First-principles data

orthorhombic strontium titanate (SrTiO3) (space group Amm2); LDA (remark: doubtful); volume per atom 12 Å³ per atom; vs experiment: SrTiO3 (Pm-3m): volume = 11.91 Å³/atom (diffraction)
rhombohedral calcium hexafluorosilicate (CaSiF6) (space group R-3), uniaxial strain ∥ [0001]: +1%; HSE06 (remark: doubtful: the pseudopotential, basis or grid may have caused an error); volume per atom 15 Å³ per atom
Li2InAlSSe3 (space group P1); HSE06; volume per atom 24 Å³ per atom
tetragonal Fe14CoNi (space group I4/mmm), (001) plane strained biaxially by +2%; PBEsol; volume per atom 11 Å³ per atom
tetragonal Zr4GaSi (space group I422), under 6 GPa pressure; PET-OMAD-S (machine-learned potential); volume per atom 18 Å³ per atom
rhombohedral Sn2Ge2Si3 (space group R3m), (0001) plane strained biaxially by +0.8%; PBEsol; volume per atom 25 Å³ per atom
orthorhombic Pb2GeMgTe4 (space group Cmmm), under 6 GPa pressure; SOGGA; volume per atom 27 Å³ per atom
CoPtCu6 (space group P-6m2); PBEsol; volume per atom 12 Å³ per atom
monoclinic Cr3Hf2Ta3C8 (space group P2/m), uniaxial strain ∥ [001]: +3%; PBEsol; volume per atom 10 Å³ per atom
tetragonal Pb2Cr3As2O2 (space group I-4m2), (001) plane strained biaxially by -2%; PBEsol; volume per atom 17 Å³ per atom
orthorhombic CrNiSi (space group Pnma), spin spiral, turn angle 90°; r2SCAN (remark: doubtful); volume per atom 12 Å³ per atom
TaTi2SiC4 (space group P3m1), -3% biaxial strain in the (10-10) plane; r2SCAN; volume per atom 12 Å³ per atom
trigonal ZrPt2S3Se3 (space group P3m1); vdW-DF-C09; volume per atom 20 Å³ per atom
rhombohedral CdZnTe2 (space group R3m), (0001) plane strained biaxially by -2%; vdW-DF-cx+U; volume per atom 30 Å³ per atom
monoclinic AlGa3Te3Se (space group Cm), (001) plane strained biaxially by +1%; MACE-MPA-0+D3(BJ) (machine-learned potential); volume per atom 28 Å³ per atom
CoNi2Ga (space group P4/mmm); HSE06 (remark: doubtful); volume per atom 12 Å³ per atom